Task: estimate the DFT-r2SCAN result for O-site N (N_O) (next to 2 Ru) in Sr2TiRuO6 in P4/mmm (1 in every 24 substituted).
Answer: lattice constant a 5.585 Å, lattice constant c 3.854 Å, mean distance from the doped site to its 2 nearest neighbours 1.781 Å and change in volume per atom 0.118 %

Q: What does DFT-r2SCAN give for Au substituting for Pt in CoPtNiAl3 in C2/m (1 in 4)?
A: The density of states within about 0.4 eV of the Fermi level is 0.329 states/eV per atom, the spin polarisation near the Fermi level is -28.96 % and the largest spin moment on one atom is 1.328 μB.

Task: estimate the DFT-PBE result for C-site P (P_C) in Rb2PdC2 in P-3m1 (-0.75% (0001) epitaxial strain, dopant fraction 1/12).
Answer: lattice constant a 5.415 Å, lattice constant c 5.401 Å, mean distance from the doped site to its nearest neighbour 1.621 Å and change in volume per atom 1.872 %

As measured, AlTaO4 (alumotantite, Pbcn) has a density of 7.47 g/cm³.
Q: What does DFT (LDA) give for AlTaO4 in I-4m2?
A: The lattice constant a is 3.784 Å, the lattice constant c is 9.433 Å, the density is 6.688 g/cm³, the mean distance to the nearest neighbour is 1.919 Å and the shortest distance between two atoms is 1.905 Å.

Task: estimate the DFT-PBEsol result for the (1 0 0) facet of Cu2NiSn in Pmn2_1 (6.4 Å thin film).
Answer: work function 4.71 eV

Q: What does PBE+D3(BJ) give for a two-dimensional structure of VSnS4 in P2/m (2-layer) (remark: doubtful: the cells may differ in a second way, such as a distortion that only some of them made, so their differences needn't come from the stated change)?
A: The cleavage energy is 0.44 J/m².

Q: What does DFT-PBEsol give for Nb-site W (W_Nb) in Ti2TaNbRu4 in R-3m (1 in every 4 substituted)?
A: The substitution energy is 1.14 eV.

As measured, ZrSnTe (P4/nmm) has a = 4.06, c = 8.705 Å (single crystal, 296 K, single-crystal X-ray diffraction).
Task: estimate the DFT-PBE result for ZrSnTe in P4/nmm.
Answer: lattice constant a 4.108 Å and lattice constant c 8.788 Å

Q: What does PBE+D3(BJ) give for Ga-site Pb (Pb_Ga) (site 2 of 4) in In4Ga4SSe7 in Pm (Pb doping level: 12.5%) (remark: doubtful: the moment doesn't fit the electron count, so bands are partly filled on this k-mesh)?
A: The theoretical gap between filled and empty levels is 0.000 eV.

Q: What does rev-vdW-DF2 give for a two-dimensional structure of ordered SnS0.5Se0.5 in Pmc2_1 (2-layer)?
A: The cleavage energy is 0.49 J/m².

Task: estimate the DFT-PBE result for a neutral C-on-Al antisite defect (C_Al) in Hf5Al2C3 in R-3m (supercell of 30 atoms).
Answer: density of states within about 0.4 eV of the Fermi level 0.320 states/eV per atom

Task: estimate the BLYP result for In substituting for Sn in SnSeO4 in Pnma (1 in 4).
Answer: net spin moment of the cell 0.995 μB and largest spin moment on one atom 0.558 μB

Task: estimate the DFT-PBE result for Ti2N2S in Cmc21.
Answer: mean electron effective mass 0.96 electron masses

Q: What does SCAN give for the (11-20) facet of MgZnSSe in P3m1 (4.1 Å thin film)?
A: The electron affinity is 3.07 eV.

Task: estimate the DFT-PBEsol result for Al3GaTeSeS2 in P1.
Answer: volume 25.8 Å³ per atom

Q: What does DFT-HSE06 give for ScAl5N6 in C2/m?
A: The theoretical band gap is 3.96 eV.

Task: estimate the rev-vdW-DF2 result for a neutral Te vacancy defect (Vac_Te) (next to 3 Mo) in TaMoTe4 in P-6m2 (supercell of 24 atoms).
Answer: density of states within about 0.4 eV of the Fermi level 0.589 states/eV per atom

Task: estimate the DFT-PBEsol result for the (11-20) facet of Hf4Al2CN in P-3m1 (4.8 Å thin film).
Answer: mean distance to the nearest neighbour 2.295 Å, distance between the film's outermost nuclei 3.121 Å and shortest distance between two atoms 2.077 Å

Q: What does DFT-PBE give for the (1 0 0) facet of NiPdGe2 in Pmn2_1 (5.3 Å thin film)?
A: The work function is 4.38 eV.

Task: estimate the optB88-vdW result for the (0 1 0) facet of TiW in Cmmm (13.7 Å thin film) (remark: doubtful: it includes the strain energy of another functional's geometry).
Answer: surface energy 2.58 J/m²

Task: estimate the DFT-PBEsol result for the (0001) facet of Ce2O3 in P-3m1 (17.8 Å thin film).
Answer: mean distance to the nearest neighbour 2.356 Å, distance between the film's outermost nuclei 16.11 Å and shortest distance between two atoms 2.290 Å

Task: estimate the DFT (LDA) result for the neutral F interstitial (F_i) in Si4CGe3 in Amm2 (32-atom supercell, referenced to the pure elements) (remark: doubtful: it includes the strain energy of another functional's geometry).
Answer: formation energy -3.84 eV

Q: What does PBE+D3(BJ) give for S-site Cl (Cl_S) (next to 3 W) in NbWS4 in P-6m2 (1 in every 16 substituted)?
A: The lattice constant a is 3.221 Å, the lattice constant c is 11.88 Å, the mean distance from the doped site to its 3 nearest neighbours is 2.482 Å and the change in volume per atom is -1.347 %.

Q: What does DFT-PBE give for Pb4SSeTe2 in Pmm2?
A: The lattice constant a is 4.453 Å, the lattice constant b is 6.384 Å, the lattice constant c is 8.971 Å, the density is 7.781 g/cm³, the mean distance to the nearest neighbour is 3.078 Å and the mean distance from Pb to its 6 nearest neighbours is 3.174 Å.

Experiment gives bulk CdSnO3 (Pnma) a band gap of 3.0 eV (powder).
Task: estimate the DFT-PBE result for the (0 0 1) facet of CdSnO3 in C2/m (7.2 Å thin film).
Answer: theoretical smallest direct gap 1.287 eV

Experiment gives bulk Ta2O5 (Amm2) a band gap of 4.0 eV (powder, diffuse reflectance).
Q: What does DFT-PBEsol give for the (010) surface of Ta2O5 in Cmmm (6.5 Å film)?
A: The theoretical smallest direct gap is 2.963 eV.

Q: What does DFT-PBE give for the (11-20) facet of CoAg in R-3m (8.0 Å thin film)?
A: The density of states within about 0.2 eV of the Fermi level is 1.102 states/eV per atom, the spin polarisation near the Fermi level is -68.30 % and the largest spin moment on one atom is 1.872 μB.

Task: estimate the DFT-PBEsol result for a sheet of SnGeS2TeSe (remark: doubtful: it includes the strain energy of another functional's geometry).
Answer: energy of mixing from SnGeS2Se2 and SnGeS2Te2 as such sheets 7.681 meV/atom

Q: What does DFT-PBE give for ordered Mg0.4Zn0.6O in R3m?
A: The formation energy is -1.91 eV per atom.

Q: What does DFT-PBEsol give for RuNi in P4/mmm?
A: The density of states within about 0.2 eV of the Fermi level is 1.412 states/eV per atom.

Task: estimate the MACE-MPA-0+D3(BJ) (machine-learned potential) result for YSc2AlN4 in I-4m2 (remark: doubtful: the cell and its end members may not have kept one structure).
Answer: energy of mixing from YSc3N4 and YAl3N4 in the I4/mmm structure 68.75 meV/atom

Q: What does DFT-PBEsol give for the (0 1 0) facet of marcasite-type CuSe2 (9.2 Å thin film)?
A: The density of states within about 0.2 eV of the Fermi level is 0.502 states/eV per atom.